DFT results

As measured, CuCr2Se4 (Fd-3m) has a volume of 19.72 Å³/atom (293 K, diffraction). PET-OMat-S (machine-learned potential) predicts that spinel CuCr$_2$Se$_4$ has a volume of 20.0 Å³/atom.
PET-OMAD-S (machine-learned potential) gives Ga$_7$P$_4$As$_3$ (Cm, monoclinic) a volume of 21.2 Å³/atom.
As measured, BeSe (sphalerite, F-43m) has a density of 4.315 g/cm³. GGA-PBEsol predicts that B8 BeSe has a density of 5.046 g/cm³, a mean distance to the nearest neighbour of 2.438 Å, a lattice constant a of 3.486 Å, a lattice constant c of 5.503 Å and a shortest distance from Be to another atom of 2.438 Å.
GGA-PBEsol gives Ni4GeSi (P-6) (on the lattice of Pd4GeSi) a density of states within about 0.4 eV of the Fermi level of 0.480 states/eV per atom.
GGA-PBEsol gives RbCuScN$_2$ (P$\bar{4}$m2, tetragonal) a density of states within about 0.2 eV of the Fermi level of 0.697 states/eV per atom and a largest spin moment on one atom of 0.000 μB.
r²SCAN gives GaSb3N4 (P-43m) a lowest optical phonon at the zone centre (negative if imaginary) of -303.9 cm⁻¹.
GGA-PBE predicts that La3Co4In4 (C2/m) has a largest spin moment on one atom of 1.150 μB.
PET-MAD-S 1.6 (machine-learned potential) gives Ir$_2$Ag$_2$AlAs (P4mm, tetragonal) a volume of 17.0 Å³/atom.
TPSS gives ordered Ta$_{0.8}$Nb$_{0.2}$C (I4/mmm, tetragonal) a density of states within about 0.2 eV of the Fermi level of 0.322 states/eV per atom.
In experiments on unstrained BaCl2 (Pnma), the static permittivity is 9.81 (298 K). GGA-PBEsol gives orthorhombic BaCl$_2$ (+1.5% biaxial (100) strain at constant perpendicular cell length) a static permittivity of 11.2.
LDA gives ScBa$_2$BiO$_6$ (P4/mmm, tetragonal) a volume of 14.6 Å³/atom.
HSE06@PBE predicts that Ca4PtO6 (R-3c) has a calculated smallest direct gap of 4.196 eV.